Calculated properties

PBEsol+DMFT predicts that NbSn2 (No. 139) has a largest lasting moment of a d shell in the paramagnet of 0.110 μB, a largest instantaneous moment of a d shell of 1.780 μB and a mass enhancement of the quasiparticles of 1.112.
PBEsol predicts that a (101)-oriented surface of Hf3Si2 (No. 127) (9.6 Å thick film) has a surface energy of 2.56 J/m2.
vdW-DF3-opt2 gives the (010) surface of Sc5GaN6 (C2/m) (14.1 Å film) an ionization energy of 3.79 eV.
HSE12s gives the (101) surface of Ag2HgI4 (I-42m) (22.6 Å film) a calculated smallest direct gap of 2.574 eV. Measurements on Ag2HgI4 (I-4) find a band gap of 2.45 eV (nanostructure, diffuse reflectance).
PET-MAD-S 1.6 (machine-learned potential) gives Sr3Pt4Ge2 (No. 12) a shear modulus (Hill average) of 22.35 GPa, a Young's modulus (Hill average) of 60.53 GPa, a Poisson's ratio (Hill average) of 0.354, a longitudinal speed of sound in a polycrystal of 3.246 km/s, a transverse speed of sound in a polycrystal of 1.544 km/s and an elastic Debye temperature of 180.8 K.
WC gives Ba2ZrSnO6 (No. 225) a calculated widest gap near the Fermi level of 3.912 eV and a calculated gap between filled and empty levels of 3.912 eV. In experiments on BaZr0.5Sn0.5O3 (alloy, Pm-3m), the band gap is 4.2 eV (UV-vis diffuse reflectance at room temperature).
MS-B86bl predicts that the (100) surface of RbLi2F3 (I4/mmm) (3.8 Å film) (remark: doubtful: it includes the strain energy of another functional's geometry) has a surface energy of 0.25 J/m2.
PET-OMat-S (machine-learned potential) gives KNa2P (No. 225) (remark: without LO-TO splitting) a top optical phonon of 161 cm-1.
HSE06 gives Cs2ZnSnSe4 (No. 121) a bulk modulus of 19 GPa.
SG4 predicts that Ti6CuSe2 (No. 189) has a density of states within about 0.4 eV of the Fermi level of 0.769 states/eV per atom.
r2SCAN predicts that a (010)-oriented surface of η-AuSn4 (No. 68) (17.6 Å thick film) (remark: doubtful) has a density of states within about 0.2 eV of the Fermi level of 0.471 states/eV per atom.
MS0 predicts that La2Pd4Al3Si (No. 115) has a density of states within about 0.4 eV of the Fermi level of 0.606 states/eV per atom.
r2SCAN gives Pb3SnTe3S (No. 8) a mean distance from S to its 6 nearest neighbours of 3.088 Å and a mean distance from Te to its 6 nearest neighbours of 3.248 Å.
PBEsol predicts that Hf3Ti2In (Cmmm) has an energy of formation of -0.08 eV/atom.
r2SCAN predicts that a copper substitutional on rhodium in MnRhP (No. 157) (1/9 substitution) has a density of states within about 0.4 eV of the Fermi level of 0.445 states/eV per atom, a spin polarisation near the Fermi level of -16.77 %, a net spin moment of the cell of 30.24 μB and a largest spin moment on one atom of 3.716 μB.
HSE06 gives a neutral yttrium-site vacancy in Mg5LaY2 (No. 139) (40-atom host supercell) (remark: doubtful: the average over energy may be far from the value at the Fermi level itself, and can even change the other way) a density of states within about 0.4 eV of the Fermi level of 0.581 states/eV per atom.
HSE06 gives a (11-20)-oriented surface of Ba2SnTe3 (No. 164) (11.9 Å thick film) a mean distance to the nearest neighbour of 3.238 Å, a distance between the film's outermost nuclei of 9.963 Å and a shortest distance between two atoms of 2.963 Å.
HSE06 gives LaIrSbO (No. 129) (remark: doubtful: it includes the strain energy of another functional's geometry) an energy of formation of -1.88 eV/atom.
HSE06 predicts that a (001)-oriented surface of HT-TiPtGe (11.2 Å thick film) has a calculated band gap of 0.00 eV.
r2SCAN predicts that Fe3InPb2 (No. 65) has a volume of 20.0 Å³/atom.
r2SCAN predicts that a beryllium substitutional on silicon in Fe5B2Si (No. 140) (1/4 substitution) has a density of states within about 0.4 eV of the Fermi level of 0.489 states/eV per atom, a spin polarisation near the Fermi level of -34.40 %, a net spin moment of the cell of 45.43 μB and a largest spin moment on one atom of 2.589 μB.
WC gives GeC (P42/mnm) a hole mass (harmonic mean over directions) of 0.565 m_e.
PBEsol gives AuGaTe3 (No. 2) a lowest optical phonon at the zone centre (negative if imaginary) of 31.70 cm⁻¹.
SevenNet-l3i5 (machine-learned potential) predicts that Pt3Ag5 (No. 65) has an energy of formation of 0.02 eV/atom.